compound & space group & system & theory & remark & result & experiment \\
\hline
VCr3B2 & No. 42 & - & DFT-HSE06 & - & formation energy 0.06 eV/atom & - \\
Zn3HgS2Se2 & No. 5 & - & DFT-HSE06 & - & orientationally averaged effective hole mass (harmonic average) 0.316 m0; mixing energy relative to Hg2SSe and Zn2SSe in the I-42d structure 6.983 meV atom⁻¹ & - \\
TaNbAsBi & Pc & - & DFT-HSE06 & - & theoretical electronic band gap 0.00 eV & - \\
bismuth antimonate & No. 8 & - & r2SCAN+D3(BJ) & - & formation energy -1.41 eV/atom & - \\
HfCu3Se4 & P-43m & - & DFT-PBEsol & - & incompressibility 36 GPa & - \\
IGZO & No. 160 & uniaxial strain ∥ [1-100]: +1.5%, transverse dimensions constant & DFT-PBEsol & without LO-TO splitting & highest phonon wavenumber at q = 0 (without LO–TO splitting) 615 cm⁻¹ & - \\
V6RhSi & No. 200 & - & PET-OMat-S (machine-learned potential) & - & atomic volume 13.3 Å³/atom & - \\
Mn2CoAl & No. 216 & under uniaxial strain of +1% in the [001] direction & mBJ & - & net magnetic moment μ 1.97 μ_B/atom & unstrained Mn2CoAl (F-43m): saturation moment per atom 0.5 μB (polycrystal, 5 K, SQUID magnetometry) \\
Sc6Ag4AlIn & No. 139 & - & DFT-PBEsol & - & lowest optical phonon frequency at Γ (imaginary shown as negative) 46.66 cm⁻¹ & - \\
Sr2Zn2OSe2F2 & No. 139 & - & DFT-r2SCAN & - & average electron effective mass 0.36 m0 & - \\
IrRh2Ga3 & No. 123 & - & PET-OMat-S (machine-learned potential) & - & incompressibility 187 GPa & - \\
ScIrSn & No. 216 & - & MACE-MPA-0 (machine-learned potential) & - & formation energy -0.70 eV/atom & - \\
TaV3CN & No. 8 & - & DFT-PBEsol & - & lowest optical phonon frequency at Γ (imaginary shown as negative) 172.6 cm⁻¹ & - \\
hexagonal delafossite ScCuO2 & - & under 7.5 GPa & DFT-PBEsol & without LO-TO splitting & highest phonon wavenumber at q = 0 (without LO–TO splitting) 782 cm⁻¹ & - \\
GeSi6C & R3m & at 15 GPa & DFT-r2SCAN & - & theoretical electronic band gap 0.00 eV & - \\
NbMo2Se2Te4 & No. 187 & - & optB88-vdW & - & density of states N(E) averaged over approximately EF ± 0.2 eV 0.509 states/eV per atom & - \\
MgAu5 & P-62m & - & DFT (LDA) & - & density of states N(E) averaged over approximately EF ± 0.2 eV 0.270 states/eV per atom & - \\
Ca6NiPd2In3 & No. 65 & - & PET-OMat-S (machine-learned potential) & doubtful: it relaxed to a cell whose proportions differ from the given one's by over 8% & transverse wave speed cT in a polycrystalline solid 1.970 km/s; elastic Debye temperature θD 224.1 K & - \\
SnGe2STe2 & No. 156 & - & r2SCAN-L & - & average electron effective mass 0.24 m0 & - \\
Rb2SnCl4Br2 & No. 139 & - & PET-MAD-S 1.6+D3(BJ) (machine-learned potential) & - & incompressibility 17 GPa & - \\
calcium disulfide & No. 15 & - & SOGGA11-X & - & theoretical electronic band gap 4.35 eV & - \\
Li2SrTiO4 & I-42m & on the lattice of Li2BaTiO4 & PBEsol+D3(BJ) & - & theoretical electronic band gap 4.69 eV & - \\
Sr4SnSi2GeO12 & No. 1 & - & HSEsol & doubtful: it includes the strain energy of another functional's geometry & mixing energy relative to Sr2SiGeO6 and Sr2SnSiO6 in the P21 structure 3.067 meV atom⁻¹ & - \\
ZrNi2Si2 & No. 139 & under 10 GPa & DFT-HSE06 & - & density of states N(E) averaged over approximately EF ± 0.2 eV 0.358 states/eV per atom & - \\